| crystal | space group | case | functional | remark | result | experiment |
|---|---|---|---|---|---|---|
| Heusler TiCo2Sn | Fm-3m | at 1.5 GPa | GGA-PBE | - | mean Fermi speed 3.365 10⁵ m/s; largest local magnetic moment (spin contribution) 1.046 μ_B; free-carrier plasma energy averaged over all directions 2.699 eV; ρ_0λ averaged over transport directions 26.80 10⁻¹⁶ Ω m² | TiCo2Sn (Fm-3m) at ambient pressure: ordered moment = 1.03 μB (for Co, Moment per Co) |
| Hf3Zr2CN4 | #160 | - | AM05 | doubtful | average DOS within approximately ±0.2 eV of the Fermi level 0.317 states/eV per atom | - |
| PtPdGeSi | P21/m | -1% biaxial strain in the (100) plane | optB88-vdW | - | average volume per atom 16.3 Å3/atom | - |
| CaCu5-type LaNi5 | P6/mmm | - | r²SCAN | - | magnetic moment per atom 0.28 μB/atom | - |
| stannous fluoride (SnF2) | #92 | biaxial ε_∥ = -1%, (110) plane | PBEsol0 | doubtful: it includes the strain energy of another functional's geometry | elastic strain energy -2.356 meV per atom | - |
| LaPb2TaO6 | #12 | - | GGA-PBE | doubtful: it includes the strain energy of another functional's geometry | ΔH_f -2.28 eV per atom | - |
| PtAg | #166 | using the PtCu cell parameters | GGA-PBE | - | mean Fermi speed 8.451 10⁵ m/s | - |
| AgCuCoSn | #25 | applied [010]–[100] shear of +4.5% | GGA-PBEsol | - | average DOS within approximately ±0.2 eV of the Fermi level 0.492 states/eV per atom; elastic strain energy 5.784 meV per atom; shear component of the stress tensor 2.715 GPa | - |
| Cd | P6/mmm | - | GGA-PBEsol | doubtful | unit-cell parameter c 2.989 Å | - |
| AuSbPF | #156 | - | PBE+D3(BJ) | - | D_calc 7.333 g/cc; nearest-neighbor distance averaged over all atoms 2.364 Å; unit-cell parameter a 3.512 Å; unit-cell parameter c 15.63 Å; average distance from the F site to its first coordination shell 2.445 Å | - |
| CaBaTi2O6 | #123 | - | GGA-PBE | doubtful | direction-averaged hole mass m_h (harmonic mean) 1.184 m_0 | - |
| MgZnO2 | #12 | -3.6% uniaxial deformation along [100] | DFT-LDA | - | electron effective mass m* 0.28 m_0 | - |